DFT (PBEsol) run on Hf3PbO8 in I-42m finished: V/N = 11.4 Å³/atom
hybrid DFT (HSE06) run on L10 PtMn, uniaxial strain ∥ [001]: -0.8% finished: V/N = 15.2 Å³/atom [observed: unstrained PtMn (P4/mmm): volume = 14.66 Å³/atom (diffraction)]
DFT (PBEsol) run on Ta2NbSi in Ama2, -0.5% biaxial strain in the (010) plane finished: V/N = 16.2 Å³/atom
DFT (r2SCAN) run on LuScIn in P4/nmm finished: V/N = 25.8 Å³/atom
hybrid DFT (HSE06) run on Mo2SiGe in P2/m finished: V/N = 14.7 Å³/atom
r2SCAN+rVV10 run on B4N2AsP in Pm finished: V/N = 9.0 Å³/atom
DFT (LDA) run on Mo2C in P-3m1 finished: V/N = 12.1 Å³/atom
DFT (r2SCAN) run on AuSbAs in P3m1 finished: V/N = 22.0 Å³/atom
DFT (PBEsol) run on MgCd2Se3 in Cc finished: V/N = 27.4 Å³/atom
r2SCAN+D3(BJ)-ATM run on Cs2KMoBr6 in Fm-3m finished: V/N = 36.4 Å³/atom
hybrid DFT (HSE06) run on GeSi8C in R3m, biaxially strained by +1.5% in the (10-10) plane finished: V/N = 18.7 Å³/atom
MACE-MPA-0 (machine-learned potential) run on B3As2Sb in Imm2, uniaxial strain ∥ [010]: -1.5% finished: V/N = 15.2 Å³/atom
DFT (PBEsol) run on SiGe in Fmmm, at 2 GPa finished: V/N = 21.9 Å³/atom
DFT (r2SCAN) run on Hf4VRu in P4/mmm (remark: not the ground state) finished: V/N = 19.2 Å³/atom
hybrid DFT (HSE06) run on Ta4ZrNbW2Co4 in Amm2 finished: V/N = 15.2 Å³/atom
rev-vdW-DF2 run on In2BP3 in I-4m2, biaxially strained by -1.2% in the (001) plane finished: V/N = 20.5 Å³/atom
DFT (PBEsol) run on InAl3P4 in I-42m finished: V/N = 21.5 Å³/atom
DFT (r2SCAN) run on Sc2Si in P6_3/mmc finished: V/N = 19.0 Å³/atom
hybrid DFT (HSE06) run on Ca4Bi6O13 in Amm2, 15 GPa finished: V/N = 14.0 Å³/atom
DFT (PBEsol) run on Ti3NbN2 in Imm2 finished: V/N = 12.6 Å³/atom
DFT (LDA) run on MgPb2SnTe4 in C2/m finished: V/N = 30.2 Å³/atom
r2SCAN+D4 run on LiCa2AgBr6 in R3 finished: V/N = 28.5 Å³/atom
PET-OMat-S+D3(BJ) (machine-learned potential) run on Mo3SSe4Te in Cm, biaxially strained by -1.2% in the (100) plane finished: V/N = 19.9 Å³/atom
vdW-DF3-opt2 run on BiSb3SeTe5 in Pm finished: V/N = 32.2 Å³/atom